Task: estimate the r2SCAN meta-GGA result for Mn₃NiN (manganese nickel nitride) (I4/mcm).
Answer: volume 11.7 Å³/atom
Measurements on Mn3NiN (Pm-3m) find a volume of 11.74 Å³/atom (diffraction).

Q: What does r2SCAN meta-GGA give for ordered Rb₁.₅K₀.₅O (P2₁/m)?
A: The volume is 23.3 Å³/atom.

Task: estimate the r2SCAN meta-GGA result for ordered K₀.₅Li₀.₅N₃ (C2).
Answer: volume 14.9 Å³/atom

Q: What does rev-vdW-DF2 give for RhSeI (P6₃mc)?
A: The volume is 24.4 Å³/atom.

Q: What does HSE06 hybrid DFT give for BaBiO₂Cl (Cmcm)?
A: The volume is 22.2 Å³/atom.

Q: What does r2SCAN meta-GGA give for PtGa₂Te₄ (P3̄m1)?
A: The volume is 30.9 Å³/atom.

Q: What does r2SCAN meta-GGA give for RbNi4As2 (R-3m)?
A: The volume is 17.2 Å³/atom.

Q: What does DFT (PBE) give for NiPtO₃ (R3̄)?
A: The volume is 10.8 Å³/atom.

Q: What does r2SCAN meta-GGA give for V₄CoOsBe₂ (Pm)?
A: The volume is 11.6 Å³/atom.

Task: estimate the DFT (PBE) result for BaSiOS₂ (P2₁2₁2₁).
Answer: volume 24.7 Å³/atom

Task: estimate the r2SCAN meta-GGA result for YSc₂UO₆ (Pmc2₁).
Answer: volume 12.6 Å³/atom

Q: What does r2SCAN meta-GGA give for NdH₂F (Fm3̄m)?
A: The volume is 10.4 Å³/atom.

Task: estimate the r2SCAN+rVV10 result for NaLiBe₃O₄ (P6̄m2).
Answer: volume 12.3 Å³/atom

Q: What does r2SCAN meta-GGA give for HfTa₂W₂C₅ (P6₃/mmc)?
A: The volume is 11.1 Å³/atom.

Task: estimate the r2SCAN meta-GGA result for KAgTa₂O₆ (Fm3̄m).
Answer: volume 12.6 Å³/atom

Task: estimate the r2SCAN+U result for RbZrVF₇ (Cmcm).
Answer: volume 15.2 Å³/atom

Task: estimate the r2SCAN+rVV10 result for AsS₃ (C2).
Answer: volume 26.1 Å³/atom

Task: estimate the r2SCAN meta-GGA result for CsMnFeAs2 (Cccm).
Answer: volume 25.6 Å³/atom

Q: What does r2SCAN meta-GGA give for LuVH₄ (P4/mmm)?
A: The volume is 8.4 Å³/atom.

Q: What does r2SCAN+rVV10 give for PbMg₂I₆ (P3̄1m)?
A: The volume is 37.5 Å³/atom.

Q: What does DFT (PBE) give for MgZrAu₂Sn₂ (I4̄2d)?
A: The volume is 23.0 Å³/atom.

Q: What does HSE06 hybrid DFT give for MgBeF₄ (I4̄)?
A: The volume is 19.4 Å³/atom.

Q: What does r2SCAN+rVV10 give for Cs2LuInBr6 (P21/c)?
A: The volume is 38.2 Å³/atom.

Task: estimate the r2SCAN meta-GGA result for Pb₂MgTeO₆ (R3̄).
Answer: volume 12.7 Å³/atom
As measured, Pb2MgTeO6 (Fm-3m) has a volume of 12.79 Å³/atom (diffraction).

Task: estimate the DFT (PBE) result for Ta₈GeTe₂ (I4/mmm).
Answer: volume 20.3 Å³/atom

Task: estimate the r2SCANh result for ordered Sr₂.₅Ca₀.₅GeH₂ (Amm2).
Answer: volume 24.6 Å³/atom

Q: What does DFT (PBE) give for Gd2PtAl6Si4 (R-3m)?
A: The volume is 19.8 Å³/atom.
In the lab, it shows a volume of 19.64 Å³/atom (293 K, diffraction).

Q: What does r2SCAN+D4 give for PH₂Cl (Cmc2₁)?
A: The volume is 17.6 Å³/atom.

Task: estimate the r2SCAN meta-GGA result for PdSb₂O₆ (P4₂/mnm).
Answer: volume 11.9 Å³/atom

Q: What does rev-vdW-DF2 give for cubic potassium hexabromopalladate(IV)?
A: The volume is 29.7 Å³/atom.

Q: What does DFT (PBE) give for Ta₃Al₂ (P4/mbm) (NSP calculation)?
A: The volume is 17.0 Å³/atom.

Task: estimate the DFT (PBE) result for AuUS (P4/nmm).
Answer: volume 21.0 Å³/atom